Simulation summary

C2H4O2SSe in Pc
functional: HSE06+D3(BJ)
average electron effective mass: 1.02 m0

stannite-type Cu₂CdSiTe₄
functional: SOGGA11-X
calculated smallest valence-to-conduction band gap at the same k-point: 2.957 eV

Sc₂TaCo₂ in Cmmm, #65
functional: AM05
remark: doubtful: it includes the strain energy of another functional's geometry
heat of formation: -0.15 eV atom⁻¹

Zr3TiO8 in P-43m, +2.4% biaxial strain in the (001) plane, other dimensions held
functional: DFT-HSE06
calculated smallest valence-to-conduction band gap at the same k-point: 5.074 eV
energy difference ΔE with respect to the unstrained lattice: 18.97 meV atom⁻¹
average in-plane normal stress (+ tensile, − compressive): 11.58 GPa

SrAl₂O₄ in P2₁, #4, -0.5% biaxial strain parallel to (100)
functional: DFT-r2SCAN
energy difference ΔE with respect to the unstrained lattice: 0.388 meV atom⁻¹
average in-plane normal stress (+ tensile, − compressive): -0.675 GPa

ReTe₂ in Pa-3, #205
functional: DFT (LDA)
density of electronic states g(E) within roughly 0.4 eV on either side of the Fermi level: 1.087 states/eV per atom

Na4ZnBi2 in R-3m
functional: PBEsol+U
remark: doubtful: the gap is so narrow that the bands may be crossed or inverted
calculated electronic band gap: 0.02 eV

γ′-Ni₃Al
functional: DFT-r2SCAN
density of electronic states g(E) within roughly 0.2 eV on either side of the Fermi level: 0.557 states/eV per atom
average electron speed at the Fermi level: 3.160 10⁵ m/s
spin polarization near EF: -62.79 %
Voigt–Reuss–Hill shear modulus: 102.0 GPa
Young's modulus (Voigt–Reuss–Hill average): 261.9 GPa
elastic stiffness constant C11: 276.1 GPa
lab value: shear modulus 77.8 GPa (L1_2), Young's modulus 203.1 GPa (L1_2), C11 223 GPa (L1_2, single crystal, 298 K)

CaYSeS in R3m, #160
functional: SevenNet-0 (machine-learned potential)
volume per atom: 23.6 Å^3/atom

HfZrSnTe6 in P3m1
functional: DFT (LDA)
density of electronic states g(E) within roughly 0.2 eV on either side of the Fermi level: 0.315 states/eV per atom

CoPt₄Ni₂Cu in P4mm, #99
functional: DFT-r2SCAN
remark: without LO-TO splitting
top zone-centre optical mode: 249 cm-1

ordered Sr₀.₂₅Ca₀.₇₅Cu in P3m1, #156
functional: DFT-r2SCAN
bulk modulus B: 30 GPa

C₁₂H₄I₄O₂S₄ in P-1, #2, under 8 GPa
functional: optPBE-vdW
volume per atom: 13.5 Å^3/atom
lab value: C12H4I4O2S4 (P-1) at ambient pressure: volume 17.76 Å³/atom (300 K, diffraction)

Ca2AuN in Cmcm
functional: PET-MAD-S 1.6 (machine-learned potential)
volume per atom: 19.8 Å^3/atom
lab value: volume 19.89 Å³/atom (diffraction)

Zr3CrIn2C2 in P3m1
functional: SevenNet-l3i5 (machine-learned potential)
heat of formation: -0.50 eV atom⁻¹

urea phase IV (CH₄N₂O), under 2 GPa
functional: PET-MAD-S 1.6+D3(BJ) (machine-learned potential)
lowest q = 0 optical phonon frequency ν_opt (minus sign if imaginary): 56.16 cm-1